Formula	Space group	System	Functional	Remark	ω$_{max}$(Γ) [cm^-1]	measured
trigonal Mg$_2$BaP$_2$	P-3m1, trigonal	(10-10) in-plane biaxial strain of +1.2%	DFT-PBE	without LO-TO splitting	292	-
InS	-	free-standing 2D crystal, ε = +4.5% along the shortest lattice translation, zero transverse strain	DFT-PBEsol	without LO-TO splitting	277	-
InGa2SbN4	P-42m	-	DFT (LDA)	without LO-TO splitting	578	-
hexagonal Ba$_3$P	P6$_3$/mcm, hexagonal	-	DFT (LDA)	without LO-TO splitting	260	-
rock-salt HfN	Fm-3m	-	DFT (LDA)	without LO-TO splitting	522	-
GaS	-	sheet	PET-OMat-S (machine-learned potential)	without LO-TO splitting	346	-
trigonal Ag$_3$Li$_3$I$_5$Br	P3m1, trigonal	-	SevenNet-l3i5 (machine-learned potential)	without LO-TO splitting	267	-
NiAs-type MnSe	P6$_3$/mmc, hexagonal	+2% biaxial strain in (0001), no Poisson relaxation	PET-OMat-S (machine-learned potential)	without LO-TO splitting	193	-
MgZnO2	R3m	+0.5% biaxial strain in the (0001) plane	MACE-MPA-0 (machine-learned potential)	without LO-TO splitting	511	-
HfZrN	Cmmm	+2% uniaxial strain along [010]	PET-OMat-S (machine-learned potential)	without LO-TO splitting	518	-
orthorhombic InTlAsBr	Fmmm, orthorhombic	-	DFT (LDA)	without LO-TO splitting	213	-
tetragonal FeLaSi	P4/nmm, tetragonal	-4.5% strain along [001], no Poisson relaxation	DFT-PBEsol	without LO-TO splitting	392	-
HfCrFe2	P4/mmm	-3.6% uniaxial strain along [001], other dimensions held	PET-MAD-S 1.6 (machine-learned potential)	without LO-TO splitting	301	-
Ti4Pd7Ge6	Im-3m	-	PET-OMat-S (machine-learned potential)	without LO-TO splitting	239	-
BiAsSTe2	R3m	-	PBE+D3(BJ)	without LO-TO splitting	206	-
rhombohedral In$_2$Sc$_2$AlN$_5$	R3m, rhombohedral	-	PET-OMAD-S+D3(BJ) (machine-learned potential)	without LO-TO splitting	678	-
trigonal AlGaN$_2$	P3m1, trigonal	-	DFT-PBE	without LO-TO splitting	684	-
NaCl-type GaN	-	-4.5% biaxial strain in (001), no Poisson relaxation	DFT-PBE	without LO-TO splitting	399	unstrained GaN (F-43m): highest zone-centre phonon 552 cm⁻¹
trigonal Zn$_5$Cd$_2$MgS$_8$	P3m1, trigonal	-	SevenNet-0 (machine-learned potential)	without LO-TO splitting	333	-
hexagonal Zn$_7$Li	P-6m2, hexagonal	-	MACE-MPA-0 (machine-learned potential)	without LO-TO splitting	328	-
monoclinic SnCSi	Cm, monoclinic	-	PET-OMat-S (machine-learned potential)	without LO-TO splitting	721	-
monoclinic In$_4$S$_5$Se	C2, monoclinic	-	PET-OMAD-S (machine-learned potential)	without LO-TO splitting	327	-
hexagonal Al$_2$SeS	P6$_3$mc, hexagonal	-	PBEsol+D3	without LO-TO splitting	491	-
tetragonal MoWO$_6$	P4mm, tetragonal	-	MACE-MPA-0 (machine-learned potential)	without LO-TO splitting	964	-
cubic WV$_3$C$_4$	Pm-3m, cubic	-	MACE-MPA-0 (machine-learned potential)	without LO-TO splitting	537	-
tetragonal CdO	P4$_2$/mnm, tetragonal	-	PET-OMat-S (machine-learned potential)	without LO-TO splitting	468	CdO (rocksalt, Fm-3m): highest zone-centre phonon 262 cm⁻¹ (infrared measurements)
InGaN2	R3m	-	DFT-PBE	without LO-TO splitting	621	-
monoclinic PbAg$_2$Te$_3$	Cc, monoclinic	-	MACE-MPA-0 (machine-learned potential)	without LO-TO splitting	135	-
cubic TaBiSn$_2$O$_6$	Fm-3m, cubic	-	MACE-MPA-0 (machine-learned potential)	without LO-TO splitting	798	-
orthorhombic PdLi$_2$O$_2$	Immm, orthorhombic	+3% biaxial strain in (100), no Poisson relaxation	RPBE	without LO-TO splitting	508	-
monoclinic ZrHfS$_2$Se$_2$	Pm, monoclinic	ε_[010] = +1.6%, uniaxial	PBE+D3(BJ)	without LO-TO splitting	302	-
monoclinic SnAl$_4$MgN$_6$	Cm, monoclinic	-	PET-OMAD-S (machine-learned potential)	without LO-TO splitting	737	-